First-principles data

Crystal, Space group, System, Theory, Remark, Result, experiment
4H-Cu, No. 194, -, AM05, -, DOS within ~0.4 eV of EF 0.309 states/eV per atom, -
LiHg, No. 166, "neutral interstitial N (N_i), 32-atom host supercell, Li-rich regime", PBE+D3, doubtful: it includes the strain energy of another functional's geometry, E_form 0.35 eV, -
Li5In4, No. 164, -, LDA, doubtful: it includes the strain energy of another functional's geometry, ΔEf -0.37 eV per atom, -
ordered Sn0.25Si1.25Ge0.5C, No. 1, "neutral Sn-on-Si antisite defect (Sn_Si) (site 1 of 5), 24-site supercell", PBEsol, -, DOS within ~0.4 eV of EF 0.198 states/eV per atom, -
Sr2MgB2O6, C2/m, -, PBE, -, lattice parameter along the a axis 9.127 Å; length of lattice vector b 5.190 Å; cell parameter along the c axis 6.196 Å; interaxial angle β in the conventional cell 118.8 °, "a = 9.046, b = 5.158, c = 6.103 Å (single crystal, 113 K, single-crystal X-ray diffraction, on the paper's own axes)"
ordered Cd0.5Hg0.5S, No. 156, -, PBEsol, -, computed E_LUMO − E_HOMO 0.113 eV, -
(10-10) Ni2In3 surface, No. 164, 3.8 Å thick, r2SCAN, -, DOS within ~0.2 eV of EF 0.862 states/eV per atom, -
(001) CoGa2 surface, No. 123, 22.8 Å thick, PBE, -, mean nearest-neighbor separation 2.507 Å; slab thickness between the outermost nuclei 20.16 Å; minimum distance between any two atoms 2.501 Å, -